Pd6As2Se11 in P1
functional: r2SCAN
density: 5.77 g/cm3
cohesive energy per atom: 3.35 eV/atom

Na3NiO3 in Cmc2_1, #36, double counting: following, kelvin: 600
functional: PBEsol+DMFT at 600 K with no U on the anions
minimum of the magnetic-ion character at the VBM and at the CBM (DMFT, 0 if gapless or if the gap is set by a wide band): 44 %

LaTiO3 in R-3c
functional: r2SCAN, from the Fermi surface
average plasma frequency ωp: 1.65 eV

PdGa2Br8 in C2/m, #12
functional: HSE06
computed bandgap: 2.64 eV

KTi2VO6 in P-1, #2
functional: r2SCAN+rVV10
density: 3.61 g/cm3
decomposition energy (negative if stable): 10 meV atom⁻¹
cohesive energy per atom: 6.32 eV/atom

Lu3AlO6 in P21/c
functional: HSE06
heat of formation: -3.45 eV/atom

AlB3O6 in P2_1/c, #14
functional: r2SCAN+rVV10
shear modulus G: 52 GPa
E: 128 GPa

KCuSe in P63/mmc
functional: DD-r2SCANH with spin-orbit coupling
DD-r²SCANH direct–fundamental gap difference Eg,dir − Eg: 0.00 eV

Mg3CdS4 in Pmn2_1, #31
functional: r2SCAN
optical dielectric constant calculated with r2SCAN: 4.11

HfZrS2 in P-6m2, #187, no spin
functional: r2SCAN
heat of formation: -1.77 eV/atom

YPt2Ga3 in Cmmm, #65
functional: r2SCAN
heat of formation: -0.80 eV/atom

YNi2 in P6/mmm
functional: PBE
shear modulus G: 39 GPa
E: 103 GPa

MnO2 in R-3m, #166
functional: r2SCAN
computed bandgap: 1.94 eV
expt.: MnO2 (β): band gap = 0.26 eV (thermal gap from intrinsic conduction, intrinsic conductivity vs temperature)

K4TeI2 in P4_122, #91, compare: mixture
functional: LDA
volume V calculated within the local density approximation (LDA): 50.05 Å3/atom
energy of formation ΔEf (DFT-LDA): -1.191 eV/atom

BaCo2O4 in Ima2, transition: Néel
functional: r2SCAN+U fit to orders, mean field
mean-field T_N from exchange constants fitted to magnetic orderings: 1047 K

MoCrB4 in P6/mmm, #191
functional: r2SCAN
magnetic moment per atom: 0.00 μB/atom

LaThS3 in R3c, #161
functional: r2SCAN+rVV10
heat of formation: -2.22 eV/atom

Sc2CoIn in P4/mmm, #123
functional: PBEsol
density: 6.01 g/cm3
total density of states (TDOS) at EF: 0.46 per eV per atom

LuSF in P6_3/mmc, #194
functional: r2SCAN+rVV10
cell volume per atom: 18.4 Å3/atom
expt.: LuSF (R-3m): volume = 18.72 Å³/atom (diffraction)

DyCo3B2 in P6/mmm, #191
functional: PBE
remark: 4f moments left out
magnetic moment per atom: 0.00 μB/atom
expt.: saturation moment per atom = 1.573 μB (magnetization at 4.2 K up to 7 T)

LiMn3O6 in C2/m, element: Li
functional: r2SCAN+U
mean binding energy of the Li: 3.54 eV per atom
mean voltage for removing all the Li: 3.54 V
swelling with the Li, against the emptied crystal: 8.1 %
energy above rivals with all the Li removed: 52 meV per atom
mean voltage of taking out all its Li: 3.54 V

BiAlPoTe4 in I-4, #82
functional: HSE06
computed bandgap: 0.88 eV

Cs2PbBrF5 in I4mm, #107
functional: r2SCAN+rVV10
cell volume per atom: 22.7 Å3/atom

SrCo2H6 in P-31m
functional: r2SCAN
cell volume per atom: 9.1 Å3/atom

CsHf2Se4 in P2/m, #10, no spin
functional: PBE
cell volume per atom: 31.8 Å3/atom

SrMnO3 in P63/mmc
functional: r2SCAN
cell volume per atom: 12.2 Å3/atom

Cu2ZnGeTe4 in I-4, #82, temperature: 300, doping: 20
functional: a constant relaxation time in r2SCAN with spin-orbit coupling
n-type Seebeck coefficient S (CRTA, n = 10²⁰ cm⁻³, T = 300 K): -63 μV K⁻¹
CRTA Seebeck coefficient α at a p-type carrier density of 10²⁰ cm⁻³ and 300 K: 83 μV K⁻¹

TlPr2CuO6 in P21/c
functional: r2SCAN
remark: 4f moments left out
maximum local magnetic moment: 0.96 μB
μ0M: 0.00 T
energy of the lowest non-ferromagnetic order relative to the ferromagnetic state: -38 meV per magnetic atom

FrNiO in Cmcm
functional: r2SCAN
cell volume per atom: 26.2 Å3/atom

MnSbF8 in Cmmm
functional: r2SCAN+U+rVV10
density: 4.47 g/cm3
decomposition energy (negative if stable): 22 meV atom⁻¹

Mg2MnWO6 in P2_1/c, #14
functional: r2SCAN+U
heat of formation: -2.50 eV/atom

Mn11SiO24 in P2, #3
functional: r2SCAN+U
magnetic moment per atom: 0.00 μB/atom